PBEsol predicts that hexagonal TiCu (P-6m2, no. 187) (biaxially strained by -2.4% in the (0001) plane) has a density of states N(E) averaged over approximately EF ± 0.2 eV of 0.940 states/eV per atom, an avg. Fermi velocity vF of 3.276 10⁵ m/s and a mean in-plane stress σ∥ (positive = tensile) of -6.163 GPa. r2SCAN predicts that monoclinic HfZrSi2O8 (C2/m, no. 12) has a calculated band gap Eg of 3.21 eV. PBE predicts that monoclinic InAlO3 (Cc, no. 9) has an average volume per atom of 15.4 Å^3/atom. PBEsol predicts that face-centered cubic Au has an average volume per atom of 17.2 Å^3/atom. Experiment gives Au (Fm-3m) a volume of 16.96 Å³/atom (diffraction). PW91 gives Ta3WC4 (C2/c) a density of states N(E) averaged over approximately EF ± 0.4 eV of 0.318 states/eV per atom. r2SCAN gives monoclinic Ta4NbV3C4 (Pm, no. 6) a formation energy of -0.63 eV atom⁻¹. LDA gives Mg4SSe2Te (Amm2) a density ρ of 3.297 g/cc, a nearest-neighbor distance averaged over all atoms of 2.516 Å, a unit-cell parameter a of 4.193 Å, a lattice parameter b of 8.406 Å, a c lattice constant of 11.86 Å and an average nearest-neighbor distance at the 4-coordinate Mg site of 2.574 Å. PBEsol predicts that trigonal K2PdC2 (P-3m1, no. 164) (biaxially strained by -2.25% in the (10-10) plane) has an average volume per atom of 23.0 Å^3/atom. PBE predicts that cubic NbC (F-43m, no. 216) (under uniaxial strain of -0.75% in the [111] direction) has an average volume per atom of 14.0 Å^3/atom. When unstrained NbC (Fm-3m) is measured, the volume is 11.16 Å³/atom (diffraction). PBE predicts that hexagonal TiSiC2 (P63mc, no. 186) (biaxially strained by +1.6% in the (11-20) plane) has a unit-cell parameter a of 3.224 Å, a c lattice constant of 10.90 Å, a density ρ of 3.428 g/cc, a nearest-neighbor distance averaged over all atoms of 1.954 Å, a shortest bond length from Si to its first coordination sphere of 1.934 Å and a longest center-to-vertex distance in the Si coordination polyhedron of 1.956 Å. optB88-vdW predicts that PbBrI (R3m) (+2.4% biaxial strain in the (0001) plane) has a calculated Eg (direct) of 2.398 eV. PBE gives cubic TiNbCo4 (F-43m, no. 216) a density of states N(E) averaged over approximately EF ± 0.2 eV of 1.504 states/eV per atom and a maximum atom-resolved spin moment of 0.004 μB. GFN1-xTB (tight binding) gives h-BN (P63/mmc, no. 194) (biaxially strained by +1.5% in the (0001) plane) an average volume per atom of 9.4 Å^3/atom. Experimentally, unstrained BN (P63/mmc) has a volume of 9.04 Å³/atom (diffraction). AM05 gives zincblende CdS (F-43m, no. 216) (under uniaxial strain of +1% in the [111] direction) (remark: without LO-TO splitting) a maximum zone-center phonon frequency (no LO-TO splitting) of 234 cm^-1. Experimentally, CdS (F-43m) has a highest zone-centre phonon of 246 cm⁻¹ (film, 4.1 nm, 100 K, in situ resonant Raman). PET-MAD-S 1.6 (machine-learned potential) gives hexagonal ZrTaNb2N4 (P-6m2, no. 187) (uniaxial strain ∥ [0001]: +3%, transverse dimensions constant) an E_strained − E_unstrained of 16.16 meV/atom and an axial stress under uniaxial loading (tensile positive) of 15.77 GPa. PBEsol predicts that trigonal ScAlN2 (P3m1, no. 156) (lattice fixed to that of InAlN2) has a nearest-neighbor distance averaged over all atoms of 1.987 Å and an average nearest-neighbor distance at the 4-coordinate Sc site of 2.089 Å.